Calculated properties

Ni2Ge (Pnma)
functional: r²SCAN
electrical resistivity along the a axis at 300 K: 22 uOhm cm
ρb(300 K): 21 uOhm cm
ρc(300 K): 25 uOhm cm

Ni3Sn (P6_3/mmc)
functional: PBEsol+SOC
electrical resistivity along the a axis at 300 K: 17 uOhm cm
ρc(300 K): 6.7 uOhm cm
observed: resistivity = 6.5 μΩ cm (single crystal, 300 K, resistivity with current along c)

Sc3PtZn2 (P-3m1)
functional: r²SCAN
electrical resistivity along the a axis at 300 K: 37 uOhm cm
ρc(300 K): 52 uOhm cm

ScPtIn (P-62m)
functional: PBEsol+SOC
electrical resistivity along the a axis at 300 K: 85 uOhm cm
ρc(300 K): 41 uOhm cm

HfGeSe (P4/nmm)
functional: r²SCAN
electrical resistivity along the a axis at 300 K: 14 uOhm cm
ρc(300 K): 110 uOhm cm

TiNiIrZn (I-4m2)
functional: PBEsol+SOC
electrical resistivity along the a axis at 300 K: 51 uOhm cm
ρc(300 K): 5.0 uOhm cm

Y3In5 (Cmcm)
functional: r²SCAN
electrical resistivity along the a axis at 300 K: 39 uOhm cm
ρb(300 K): 60 uOhm cm
ρc(300 K): 40 uOhm cm

LaRhBN (P4/nmm)
functional: r²SCAN
electrical resistivity along the a axis at 300 K: 17 uOhm cm
ρc(300 K): 19 uOhm cm

Fe3AlSi2 (P4/mmm)
functional: r²SCAN
electrical resistivity along the a axis at 300 K: 8.2 uOhm cm
ρc(300 K): 9.0 uOhm cm

SrGa4 (I4/mmm)
functional: r²SCAN
electrical resistivity along the a axis at 300 K: 14 uOhm cm
ρc(300 K): 45 uOhm cm

RhAuZn2 (P4/mmm)
functional: PBEsol+SOC
electrical resistivity along the a axis at 300 K: 8.8 uOhm cm
ρc(300 K): 6.8 uOhm cm

BaPd2In3 (Cmcm)
functional: r²SCAN
electrical resistivity along the a axis at 300 K: 39 uOhm cm
ρb(300 K): 40 uOhm cm
ρc(300 K): 48 uOhm cm

NbNiAs (Pnma)
functional: r²SCAN
electrical resistivity along the a axis at 300 K: 30 uOhm cm
ρb(300 K): 38 uOhm cm
ρc(300 K): 29 uOhm cm

CaCu5-type SrPt5
functional: PBEsol+SOC
electrical resistivity along the a axis at 300 K: 26 uOhm cm
ρc(300 K): 19 uOhm cm

Ti2Ge3Si (Pmma)
functional: r²SCAN
electrical resistivity along the a axis at 300 K: 17 uOhm cm
ρb(300 K): 19 uOhm cm
ρc(300 K): 60 uOhm cm

Zr2Sb (I4/mmm)
functional: r²SCAN
electrical resistivity along the a axis at 300 K: 30 uOhm cm
ρc(300 K): 68 uOhm cm